Calculations on a two-dimensional crystal of orthorhombic germanium monosulfide [Pnma] (4 layers) with LDA yield an ionization potential of 5.11 eV. In experiments on GeS (orthorhombic layered, Pnma), the ionisation energy is 5.74 eV (XPS).

With PBEsol, we obtain for the (11-20) surface of Si2CGe [P3m1] (8.6 Å film) a surface energy of 0.33 J/m².

Calculations on rutile-type zirconia with PBEsol yield a volume of 12.6 Å³ per atom. In experiments on ZrO2 (P21/c), the volume is 11.88 Å³/atom (diffraction).

Calculations on NiCu₅ [C2/m] with RPBE (remark: doubtful: it includes the strain energy of another functional's geometry) yield a formation energy of 0.05 eV per atom.

Calculations on the LaAlH₆ (112̄0) surface [R3̄m] (9.7 Å film) with PBEsol yield a distance between the film's outermost nuclei of 8.757 Å and a shortest distance between two atoms of 1.705 Å.

With PBEsol, we obtain for a two-dimensional crystal of W₃Te₄S₂ (remark: doubtful: the cell and its end members may not have kept one structure) an energy of mixing from WTe2 and WS2 as such sheets of 11.10 meV/atom.

Calculations on a neutral In vacancy (next to 2 As and 2 P) in In4PAs2Sb [Pmm2] (32-atom cell) with r2SCAN+D3(BJ)-ATM (remark: doubtful: the moment doesn't fit the electron count, so bands are partly filled on this k-mesh) yield a calculated gap between filled and empty levels of 0.000 eV.

With PBE, we obtain for TaVSe8 [P422] a net magnetic moment of 0.05 μB per atom.

With PET-OMAD-S (machine-learned potential), we obtain for the ordered Hf₀.₅Ti₀.₅O₂ (110) surface [Pmc2₁] (3.6 Å film) a surface energy of 0.46 J/m².

With PBE, we obtain for a neutral missing Te atom (V_Te) (next to 3 Ge) in a sheet of GeBiSbTe₄ (28-atom cell, from the pure elements) (remark: doubtful: it includes the strain energy of another functional's geometry) a formation energy of 1.82 eV.

With PBE0, we obtain for the (100) face of löllingite (iron diarsenide) (7.9 Å film) a calculated band gap of 0.42 eV. In experiments on bulk FeAs2 (marcasite, Pnnm), the band gap is 0.2 eV (single crystal, electrical resistivity).

With PBEsol, we obtain for an Ag substitutional on Cu (Ag_Cu) in CuP₂ (copper diphosphide) [P2₁/c] (1 in 8) a lattice constant a of 5.790 Å, a lattice constant b of 4.795 Å, a lattice constant c of 7.477 Å, a mean distance from the doped site to its 5 nearest neighbours of 2.492 Å and a change in volume per atom of 2.163 %.

With r2SCAN, we obtain for a neutral Si-on-Ge antisite defect (Si_Ge) in GeSi₃C₃Sn [Cm] (32-atom cell) a mean outward shift of the defect site's first shell of neighbours of -0.020 Å and a largest shift of a host atom of 0.025 Å.

Calculations on HfWN2 [P-6m2] with LDA yield a bulk modulus of 339 GPa.

With PET-OMat-S (machine-learned potential), we obtain for the (11-20) surface of Sn3SeTe2 [P-3m1] (6.6 Å film) a surface energy of 0.40 J/m².

Calculations on Sb₂SSeTe [R3m] with r2SCAN+D4 (remark: doubtful: it includes the strain energy of another functional's geometry) yield a formation energy of -0.19 eV per atom.

With LDA, we obtain for a two-dimensional crystal of ordered Bi₂S₀.₅Se₂.₅ [C2/m] (2 layers) a cleavage energy of 0.28 J/m².

Calculations on a (001)-oriented film of NiSi (nickel monosilicide) (about 14 Å thick, with Pd for the outermost Ni) with PBEsol yield a mean distance to the nearest neighbour of 2.274 Å, a height between the outermost atoms of 12.83 Å and a distance from a replaced site to the nearest atom of the rest of the film of 2.403 Å.

Calculations on the Cr₃Se₄ (001) surface [C2/m] (11.2 Å film) with PBEsol yield a density of states within about 0.2 eV of the Fermi level of 0.432 states/eV per atom, a spin polarisation near the Fermi level of 44.89 % and a largest spin moment on one atom of 3.161 μB.

Calculations on the YAl₂Ge₂ (112̄0) surface [P3̄m1] (8.5 Å film) with LDA yield a work function of 4.13 eV.

With revPBE, we obtain for ScTiB4 [Immm] (remark: doubtful: it includes the strain energy of another functional's geometry) an energy of mixing from TiB2 and ScB2 in the P6/mmm structure of 14.46 meV/atom.

Calculations on a P substitutional on C (P_C) (site 4 of 7) in SnSi₆C₇ [R3m] (4.76% P) with LDA yield a calculated widest gap near the Fermi level of 0.564 eV and a calculated gap between filled and empty levels of 0.000 eV.

Calculations on Sn₂Pb₂Si₄C₅Ge₃ [Pm] with LDA (remark: doubtful: it includes the strain energy of another functional's geometry) yield a formation energy of 0.63 eV per atom.

Calculations on the ordered SrCaSi₀.₅Ge₀.₅ (100) surface [Pmn2₁] (4.9 Å film) with LDA (remark: doubtful: it includes the strain energy of another functional's geometry) yield a surface energy of 0.62 J/m².

With PBE, we obtain for the (100) surface of CeCo2Si2 [I4/mmm] (3.9 Å film) a calculated band gap of 0.00 eV. Measurements on bulk CeCo2Si2 (I4/mmm) find a band gap of 0 eV (a metal, no gap).

Calculations on Pt₄Ni₃PdSi₈ [Pm] with RPBE yield a density of states within about 0.4 eV of the Fermi level of 0.313 states/eV per atom and an energy of mixing from PtNiSi2 and PtPdSi2 in the Pm structure of -3.873 meV/atom.

Calculations on a (100)-oriented film of Li₂VAlO₄ (about 10 Å thick (on the ordered crystal's own axes), with Co for the outermost V) with r2SCAN yield an electron affinity of 3.78 eV.

With optB86b-vdW, we obtain for Ba₂TiSnO₆ [Fm3̄m] a volume of 13.5 Å³ per atom.

Calculations on WZ aluminum arsenide with HSE06@PBE yield a calculated smallest direct gap of 2.499 eV. In experiments on AlAs (zincblende, F-43m), the smallest direct gap is 3.02 eV (300 K, earlier measurement quoted from literature).

With PBE+D3, we obtain for the (100) surface of SnMgO2 [P4/nmm] (6.2 Å film) an ionization potential of 5.52 eV.

Calculations on the (110) face of Na₂Te (sodium telluride) [Fm3̄m] (10.4 Å film) with PBE yield a surface energy of 0.27 J/m².

Calculations on the antifluorite rubidium sulfide (111) surface (18.1 Å film) with PW91 (remark: doubtful: it includes the strain energy of another functional's geometry) yield a surface energy of 0.14 J/m².